At the GGA-PBEsol level, In$_2$GaAlO$_6$ (No. 146) shows a formation energy per atom of -2.08 eV/atom.
According to PBEsol0, CaSO$_{4}$ (F$\bar{4}$3m) (P = 1 GPa) has a calculated band-gap energy of 7.56 eV.
According to DFT-LDA, TiZrSe$_{4}$ (P$\bar{3}$m1) has a mean atomic volume of 21.6 A^3/atom. In experiments on TiZrSe4 (P2/m), the volume is 23.13 Å³/atom (diffraction).
At the GGA-PBEsol level, In$_{6}$GaP$_{7}$ (R3m) (under biaxial strain of -0.8% in the (0001) plane) shows a strain component in the direction normal to (0001) of 0.480 %.
According to GGA-PBE, MoSi (P213) has a ρ of 7.097 g/cm³, an average nearest-neighbor distance of 2.443 Å, a cell length a of 4.878 Å and a Mo-site bond length averaged over the 7 nearest neighbours of 2.619 Å.
At the PBE+U level, magnesioferrite (Fe$_{2}$MgO$_{4}$) shows a formation energy per atom of -2.12 eV/atom. Experimentally, it has a formation enthalpy of -1440 kJ/mol (magnesioferrite, 298 K).
According to GGA-PBEsol, NiAs-type SnCu (P6$_{3}$/mmc) has a DOS within ~0.2 eV of E$_{F}$ of 0.313 states/eV per atom and an avg. Fermi velocity v$_{F}$ of 11.34 10⁵ m/s.
At the GGA-PBEsol level, NbVO$_{5}$ (Pm) (under biaxial strain of +1.6% in the (001) plane) shows a cell length a of 3.837 Å, a unit-cell edge length b of 3.671 Å, a c lattice constant of 6.442 Å, a ρ of 4.210 g/cm³, an average nearest-neighbor distance of 1.814 Å and a minimum first-shell distance around Nb of 1.884 Å.
At the PBE0 level, a two-dimensional crystal of Ga$_{6}$Te$_{3}$Se$_{2}$S (+1.5% uniaxial strain along the shortest lattice vector) shows a calculated smallest direct gap of 2.407 eV.
According to PET-MAD-S 1.6+D3(BJ) (machine-learned potential), InAlN2 (P4/mmm) (remark: without LO-TO splitting) has a top zone-centre optical mode of 676 1/cm.
At the PET-MAD-S 1.6 (machine-learned potential) level, Cd$_{3}$AsSb (Cmme) shows a G$_{H}$ of 12.26 GPa and an E$_{Hill}$ of 33.69 GPa.
At the rSCAN level, a two-dimensional crystal of MoSSe (+2% equibiaxial in-plane strain) shows an EA of 4.56 eV.